Computed values

triclinic PtHfSe4 in P1 by r2SCAN+D3(BJ) -> unit-cell parameter a 7.176 Å, lattice constant b 7.189 Å, c lattice constant 11.59 Å, density ρ 8.096 g/cm³, average nearest-neighbour interatomic distance 2.544 Å
monoclinic C4H10F4GeS2 in P21/c, at 4.5 GPa by SevenNet-0+D3(BJ) (machine-learned potential) -> volume per atom 8.2 Å^3/atom; vs lab value: C4H10F4GeS2 (P21/c) at ambient pressure: volume 10.28 Å³/atom (120 K, diffraction)
monoclinic Ca2Si3O8 in C2/m, -1% biaxial strain in the (001) plane by PBEsol -> volume per atom 10.3 Å^3/atom
hexagonal Al3MnY3SiGe in P-6, spins ferromagnetic by HSE06 (remark: doubtful: it includes the strain energy of another functional's geometry) -> E_f -0.64 eV/atom
LaPt4In in Cmmm by MS0 -> volume per atom 19.0 Å^3/atom
orthorhombic NiPt4Co5 in Pmmm by MACE-MPA-0 (machine-learned potential) -> Voigt–Reuss–Hill shear modulus 110.0 GPa, Hill Young's modulus EH 285.1 GPa, Poisson's ratio (Hill) 0.296, vL (polycrystal) 5.137 km/s, vt (polycrystal) 2.763 km/s, ΘD (elastic) 389.9 K
monoclinic C2H6N4Se2 in P21/c, at 3 GPa by rVV10 -> lowest zone-center optical phonon frequency (negative if imaginary) 62.83 cm⁻¹
monoclinic Sn2WS6 in C2/m, -1% uniaxial strain along [010] by LDA -> mean density of states in a window of roughly ±0.2 eV centred on EF 0.543 states/eV per atom
SrSiF6 in R-3 by LDA -> E_f -3.75 eV/atom
monoclinic GaBr2I in C2/m by r2SCAN+D3(BJ) -> Voigt–Reuss–Hill shear modulus 9.52 GPa, Hill Young's modulus EH 24.37 GPa, Poisson's ratio (Hill) 0.280
orthorhombic AlFeMn2V2 in Cmcm, on the lattice of Nb2Mn2FeAl by PBEsol+DMFT -> largest persistent d-electron local moment in the paramagnet 1.249 μ_B, highest instantaneous on-site magnetic moment of the d electrons 2.371 μ_B, quasiparticle mass enhancement factor m*/mb 2.480
monoclinic C6Cl2N2S4 in P21/c, +2.4% biaxial strain in the (001) plane, other dimensions held by r2SCAN+D4 -> CBM effective mass 1.67 m0
orthorhombic Ti4Bi2NaRbO12 in Amm2 by r2SCAN (remark: doubtful) -> hole effective mass (harmonic mean over directions) 1.509 m0
B11 TiAu in P4/nmm, -2% biaxial strain in the (001) plane by r2SCAN (remark: doubtful) -> E_strained − E_unstrained 6.676 meV per atom
triclinic C12H12Br2Cl2AuN2 in P-1 by HSE06+D3(BJ) -> volume per atom 12.3 Å^3/atom
rhombohedral Ga2Au2HfMg2 in R-3m by PET-OMat-S (machine-learned potential) -> elastic stiffness c44 43.44 GPa, Poisson's ratio (Hill) 0.287, vL (polycrystal) 3.870 km/s, vt (polycrystal) 2.114 km/s, ΘD (elastic) 263.1 K
tetragonal Al5CoTaTi3 in P4mm by PBEsol -> E_f -0.42 eV/atom
monoclinic Al15AgNi2Ti3 in Cm by HSE06 -> calculated bandgap 0.00 eV
orthorhombic Au5Mn3 in Cmmm, at 6 GPa by HSE06 -> mean density of states in a window of roughly ±0.2 eV centred on EF 0.322 states/eV per atom, spin polarisation of the electronic states near the Fermi level -27.71 %, largest atomic spin magnetic moment 4.533 μ_B
Li2CaMgBr6 in R3 by SevenNet-l3i5 (machine-learned potential) (remark: without LO-TO splitting) -> top zone-centre optical mode 262 cm⁻¹
Ti2SiCrC4 in P3m1, on the lattice of Ti2SiMoC4 by MACE-MPA-0 (machine-learned potential) -> bulk modulus 107 GPa
hexagonal InGeP in P63mc, on the lattice of NaGeP by PBEsol -> mean density of states in a window of roughly ±0.2 eV centred on EF 0.378 states/eV per atom
rhombohedral InCo2Fe2 in R-3m by HSE03 -> mean density of states in a window of roughly ±0.2 eV centred on EF 0.439 states/eV per atom, spin polarisation of the electronic states near the Fermi level -44.87 %, largest atomic spin magnetic moment 3.137 μ_B
tetragonal CdAgSeF in P4/nmm by PET-MAD-S 1.6 (machine-learned potential) -> volume per atom 17.6 Å^3/atom